First-principles data

compound; space group; method; result; experimental value
F6FePdRb; F-43m, No. 216; r2SCAN linear response, Monte Carlo; Curie temperature from linear response 551 K; -
F5HfNa; Fmm2, No. 42; HSE06 hybrid DFT; V/N 14.9 Å³ per atom; -
ScBeCH; R-3m, No. 166; DFT (PBEsol); formation enthalpy -0.54 eV/atom; -
Al7NiTiV; I4/mmm, No. 139; r2SCAN meta-GGA; V/N 14.4 Å³ per atom; -
KNiO2; P4/nmm, No. 129; r2SCAN+U; crystal density 3.77 g/cm3; -
Rh3Te2; Cmcm, No. 63; r2SCAN meta-GGA; formation enthalpy -0.28 eV/atom; -
Ag2O2Pb; C2/c, No. 15; HSE06 hybrid DFT; calculated band gap Eg 2.25 eV; -
Ga3Ir2La3Os; P-62m, No. 189; r2SCAN meta-GGA; formation enthalpy -0.65 eV/atom; -
CrLi2O4Ti; Imma, No. 74; r2SCAN+rVV10; "largest atomic magnetic moment 2.26 μ_B; magnetic polarization J 0.33 T; magnitude of the spin polarisation P at the Fermi energy 100 %; energy advantage of parallel spin alignment over the best alternative arrangement 31 meV per magnetic atom"; -
CdF6V; R-3, No. 148; r2SCAN meta-GGA; V/N 13.7 Å³ per atom; -
ordered TiNBr0.5Cl0.5; Pmm2, No. 25; r2SCAN+D3; magnetization M 0.00 μB/atom; -
Be2NiTm; Cmcm, No. 63; DFT (PBE); V/N 14.1 Å³ per atom; -
AgCl6Rb2Sc; Fm-3m, No. 225; r2SCAN+rVV10; V/N 27.1 Å³ per atom; -
4H-I2Pb; -; r2SCAN+rVV10; "crystal density 6.01 g/cm3; formation energy with respect to competing phases -732 meV atom⁻¹; E_coh per atom 2.74 eV/atom"; "I2Pb (2H, P-3m1): density = 6.16 g/cm³; I2Pb (P-3m1): cohesive energy = 2.02 eV per atom (heats of formation)"
TiTcAl2; Fm-3m; r2SCAN meta-GGA; magnetization M 0.00 μB/atom; -
ErBi; Fm-3m; r2SCAN+rVV10; V/N 30.1 Å³ per atom; volume = 29.59 Å³/atom (diffraction)
Li2MoO2; Immm, No. 71; r2SCAN+U; calculated band gap Eg 1.84 eV; -
AlOCl; P42/nmc; HSE06 hybrid DFT; calculated direct gap Eg^dir 6.80 eV; -
K2LiP; P63/mmc; LAK; magnetization M 0.00 μB/atom; -
F11Fe6O; Amm2, No. 38; r2SCAN+U; magnetization M 0.06 μB/atom; -
PdRb2Te; Cmcm, No. 63; HSE06 hybrid DFT; V/N 35.6 Å³ per atom; -
BeLiN; Pnma, No. 62; r2SCAN+rVV10; formation enthalpy -0.95 eV/atom; -
C4CuN4Ni; Cmmm, No. 65; r2SCAN meta-GGA; formation enthalpy 0.39 eV/atom; -
Al3PS3; Cc; HSE06 hybrid DFT; calculated band gap Eg 3.01 eV; -